Computed values

| compound | symmetry | system | theory | result | expt. |
|---|---|---|---|---|---|
| skippenite (Bi₂Se₂Te) | - | oxygen substituting for selenium, 1 in 14 | r²SCAN+D3(BJ) | theoretical widest gap near the Fermi level 1.123 eV; theoretical gap between filled and empty levels 1.123 eV | undoped Bi2Se2Te (alloy, R-3m): band gap 0.25 eV (ARPES at 10-80 K) |
| SrCaCu₂As₂ | P-3m1, No. 164 | (11-20) face, 6.3 Å film | HSE06 hybrid DFT | theoretical smallest direct gap 0.830 eV | - |